| compound | symmetry | case | method | remark | calculated minimum vertical gap between the valence and conduction bands [eV] | observed |
|---|---|---|---|---|---|---|
| Ba8Sn4S15 | Pca2_1, no. 29 | - | HSE06 hybrid DFT | - | 2.98 | band gap = 2.31 eV (orthorhombic) |
| K2SiO3 (potassium metasilicate) | P2_1/c, no. 14 | - | r2SCANh | - | 5.38 | - |
| alpha-antimony(III) oxide | - | - | HSE06 hybrid DFT | - | 4.65 | Sb2O3 (Pccn): band gap = 3.32 eV (powder, UV-Vis diffuse reflectance) |
| rock-salt strontium selenide | - | - | r2SCAN meta-GGA | - | 3.24 | smallest direct gap = 4.47 eV (single crystal, optical spectra) |
| Na2SrGeS4 | R3c, no. 161 | - | B3LYP | - | 3.97 | band gap = 3.8 eV (powder, optical absorption edge) |
| alpha-CoI2 | P-3m1 | - | HSE06+D3 | D3 may have made this false | 2.65 | - |
| trigonal cesium bismuth bromide | - | - | DFT-LDA | - | 2.23 | band gap = 2.5 eV |
| Ag2VI3O11 | Pbca, no. 61 | r2SCAN+rVV10 optimized structure | r2SCAN0 | - | 3.00 | - |